Computed values

formula; symmetry; system; lab value; method; result
Pb2OS; P21/m; -; -; r2SCAN+rVV10; ΔH_f -0.90 eV per atom
Lu3ScPd4; Im-3m; wavelength: 633, thickness: 10; -; PBEsol, from the optical spectrum; Drude plasma frequency 6.69 eV
Tb2Mg3Si3O12; I41/acd; -; -; r²SCAN; "high-frequency dielectric constant ε_∞ 3.19; wavenumber of the softest optical phonon -92 1/cm; highest optical phonon frequency for q → 0 including the nonanalytic term 1017 1/cm"
RhSeBr; P63mc; -; -; optB86b-vdW; net magnetization 0.00 μ_B/atom
AcAu; Pm-3m; -; -; r²SCAN; ΔH_f -0.84 eV per atom
BaPdGe; P213; -; -; r²SCAN; "width of the energy window where the principal components of Re ε differ in sign 0.00 eV; CIELAB chroma C*_ab 4; perceptual lightness L* 76; CIELAB a* -4; b* 2; lowest plasma energy E_p over electric-field directions 2.13 eV"
alpha-BaCu2S2; -; -; volume 19.67 Å³/atom (diffraction); r2SCAN+rVV10; volume per atom 18.9 Å³ per atom
Ag2BrCl; P4/mmm; -; -; r²SCAN; net magnetization 0.00 μ_B/atom